Computed values

When cubic CuCo2O4 (copper cobaltite) (Fd-3m, no. 227) (+0.8% (001) biaxial strain) is calculated with PET-OMat-S (machine-learned potential), the V/N is 10 Å3/atom.
We ran DFT (PBEsol) on tetragonal NiCo2Fe (P4/mmm, no. 123) (+1% (100) biaxial strain) and found that its V/N is 11 Å3/atom.
We ran DFT (r2SCAN) on rhombohedral Ru4Ge3Si (R3, no. 146) (-1% (0001) biaxial strain) and found that its V/N is 14 Å3/atom.
When monoclinic ZnMg3O4 (C2/m, no. 12) is calculated with optB88-vdW, the V/N is 10 Å3/atom.
When tetragonal GeSc2Se2Te2 (I-4m2, no. 119) is calculated with DFT (r2SCAN), the V/N is 26 Å3/atom.
When trigonal Na2PO8Cl (P3, no. 143) is calculated with WC (remark: doubtful: it relaxed to a cell whose proportions differ from the given one's by over 8%), the V/N is 24 Å3/atom.
We ran MACE-MPA-0 (machine-learned potential) on tetragonal Sn2PbSrO6 (P4/mmm, no. 123) and found that its V/N is 14 Å3/atom.
When tetragonal NbScSi4 (I4/mmm, no. 139) is calculated with DFT (PBEsol), the V/N is 17 Å3/atom.
We ran DFT (r2SCAN) on cubic OsCa2H6 (Fm-3m, no. 225) and found that its V/N is 10 Å3/atom.
When rutile vanadium(IV) oxide (P4_2/mnm, no. 136) (+0.75% (110) biaxial strain) is calculated with CHGNet 0.3.0 (machine-learned potential) (remark: doubtful: it relaxed to a cell whose proportions differ from the given one's by over 8%), the V/N is 10 Å3/atom. Measurements on unstrained VO2 (P42/mnm) find a volume of 9.77 Å³/atom (diffraction).
When cubic palladium disulfide is calculated with PET-OMat-S (machine-learned potential), the V/N is 18 Å3/atom. In experiments on PdS2 (Pbca), the volume is 18.99 Å³/atom (diffraction).
We ran rigid-ion Morse (force field) on CaCu2O2 (I41/amd) (remark: doubtful: it relaxed to a cell whose proportions differ from the given one's by over 8%) and found that its V/N is 11 Å3/atom.
When monoclinic Zn4Se3Te (Cm, no. 8) (+1% uniaxial strain parallel to [010]) is calculated with PET-OMAD-S (machine-learned potential), the V/N is 24 Å3/atom.
When C15 Laves phase V2Ta is calculated with PW91, the V/N is 15 Å3/atom. In the lab, it shows a volume of 15.29 Å³/atom (diffraction).
When ZnGeN2 (R3m) is calculated with revPBE+D3(BJ), the V/N is 12 Å3/atom. Experiment gives ZnGeN2 (Pna21) a volume of 11.40 Å³/atom (diffraction).
When hcp nickel (P6_3/mmc, no. 194) (-1.6% (11-20) biaxial strain) is calculated with ADP (force field), the V/N is 11 Å3/atom. As measured, unstrained Ni (Fm-3m) has a volume of 10.94 Å³/atom (diffraction).
When B2 cobalt monoaluminide (Pm-3m, no. 221) (+1% (110) biaxial strain) is calculated with AM05, the V/N is 11 Å3/atom.
When monoclinic AlGaLu2O6 (Cm, no. 8) is calculated with WC, the V/N is 12 Å3/atom.
We ran r2SCAN+rVV10 on NbW2MoSe8 (P-6m2) and found that its V/N is 21 Å3/atom.
When PtAu (R-3m) (-0.8% biaxial strain in the (0001) plane) is calculated with PET-OMAD-S (machine-learned potential), the V/N is 16 Å3/atom.
We ran AM05 on cubic Si3P4 (I-43d, no. 220) and found that its V/N is 18 Å3/atom.
We ran MEAM (force field) on L12 Pt3Ti (Pm-3m, no. 221) (+2.4% (001) biaxial strain) and found that its V/N is 16 Å3/atom. As measured, unstrained Pt3Ti (Pm-3m) has a volume of 14.80 Å³/atom (diffraction).
When trigonal NaKCl2 (P-3m1, no. 164) (+1.5% (0001) biaxial strain) is calculated with rev-vdW-DF2, the V/N is 27 Å3/atom.
We ran DFT (PBE) on monoclinic Ta2Zn2O7 (C2/m, no. 12) and found that its V/N is 14 Å3/atom.